{"compound": "Al1 As1 B5 Sb5", "space_group": "Pm", "method": "hybrid DFT (HSE06)", "volume [Å³/atom]": 18.8}
{"compound": "Ca2 In1", "space_group": "I4/mmm", "experiment": "Ca2 In1 (Pnma): volume 32.53 Å³/atom (diffraction)", "method": "rev-vdW-DF2", "volume [Å³/atom]": 32.3}
{"compound": "I1 P1 Te1", "space_group": "P3m1", "method": "r2SCAN+rVV10", "volume [Å³/atom]": 29.8}
{"compound": "Ca2 Si1 Sr1", "space_group": "P4/mmm", "method": "DFT (PBEsol)", "volume [Å³/atom]": 32.9}
{"compound": "Cd1 Ni1 Rh1 Sc1", "space_group": "F-43m", "method": "hybrid DFT (HSE06)", "volume [Å³/atom]": 15.7}
{"compound": "Al7 As1 In1 N5 P2", "space_group": "Pm", "system": "ε_[010] = -1%, uniaxial", "method": "r2SCAN+D3(BJ)+SOC", "volume [Å³/atom]": 14.3}
{"compound": "Al2 Ca1 O4", "space_group": "Fd-3m", "experiment": "Al2 Ca1 O4 (P21/c): volume 12.76 Å³/atom (diffraction)", "method": "MS0", "volume [Å³/atom]": 10.9}
{"compound": "TaNb2Ru6Pt3", "space_group": "C2/m", "method": "vdW-DF3-opt1", "volume [Å³/atom]": 14.7}
{"compound": "PbZn3Te4", "space_group": "P-43m", "method": "TM", "volume [Å³/atom]": 32.2}
{"compound": "Pd5 Tl1", "space_group": "Cmmm", "method": "DFT (PBEsol)", "volume [Å³/atom]": 15.6}
{"compound": "O2 Sc1", "space_group": "C2/m", "system": "ε_[100] = +1.5%, uniaxial", "method": "PET-OMat-S+D3(BJ) (machine-learned potential)", "volume [Å³/atom]": 10.7}
{"compound": "Bi1 P1 Sc2", "space_group": "P63/mmc", "method": "vdW-DF3-opt1", "volume [Å³/atom]": 21.8}